trigonal C3 Nb2 Ta1 (P-3m1) | PBEsol | formation energy per atom -0.65 eV/atom
trigonal C1 Hf1 N1 Nb1 (P3m1) | PBEsol | elastic-constant Debye temperature TD 573.3 K
zinc-blende BeSe, +1.5% uniaxial strain along [111] | HSE06@PBE | calculated minimum direct band gap 5.265 eV; vs observed: unstrained BeSe (zincblende, F-43m): smallest direct gap = 5.5 eV (direct gap at zone centre)
rhombohedral Ir3 S2 Sn2 (R-3m) | PBE | formation energy per atom -0.26 eV/atom
trigonal B2 N1 P1 (P3m1) | revPBE | formation energy per atom -0.15 eV/atom
rhombohedral Ca1 Ge2 Mg1 O6 (R-3) | PET-OMAD-S (machine-learned potential) | Hill-averaged shear modulus GH 65.56 GPa | Young's modulus E in the Hill approximation 164.5 GPa | elastic stiffness c11 283.3 GPa | elastic stiffness c12 84.03 GPa | elastic stiffness c13 34.43 GPa | elastic stiffness c33 174.9 GPa
tetragonal ordered In0.5Sc0.5N (P-4m2) | PBEsol | elastic-constant Debye temperature TD 395.5 K
hexagonal close-packed Na | PET-OMAD-S (machine-learned potential) | atomic volume 36.4 Å3/atom; vs observed: volume = 37.81 Å³/atom (5 K, diffraction)
cubic K2 S1 (Fm-3m) | PET-OMAD-S (machine-learned potential) | atomic volume 32.9 Å3/atom; vs observed: volume = 33.65 Å³/atom (diffraction)
NaCl-type ScS, +0.75% uniaxial strain along [110] | PBEsol | electron-phonon coupling strength λ 0.790 | electron mean free path at 300 K 3.083 nm; vs observed: unstrained ScS (rocksalt, Fm-3m): electron–phonon coupling constant = 0.61 (ceramic, by McMillan's formula, specific heat with McMillan formula)
tetragonal ordered Mg0.5Zn0.5O (P4/mmm) | LDA | calculated band gap Eg 1.80 eV; vs observed: Mg0.5Zn0.5O (alloy, P63mc): band gap = 4.5 eV (film)
delafossite AgInO2 (R-3m), at 5 GPa | PBEsol (remark: without LO-TO splitting) | maximum zone-center phonon frequency (no LO-TO splitting) 632 cm-1; vs observed: AgInO2 (3-layer polytype, R-3m) at ambient pressure: highest zone-centre phonon = 614 cm⁻¹ (powder, Raman)
galena (PbS), +1.2% biaxial strain in the (001) plane | PBEsol | atomic volume 26.3 Å3/atom; vs observed: unstrained PbS (Fm-3m): volume = 26.15 Å³/atom (diffraction)
tetragonal C2 Ta1 Ti1 (P4/mmm) | PBEsol (remark: doubtful) | density of states within about 0.4 eV of the Fermi energy 0.292 states/eV per atom
B1 KF | PBE | bulk modulus K 30 GPa; vs observed: bulk modulus = 31.7 GPa
BaCa2As2 (P-3m1) | PET-OMat-S (machine-learned potential) | atomic volume 33.5 Å3/atom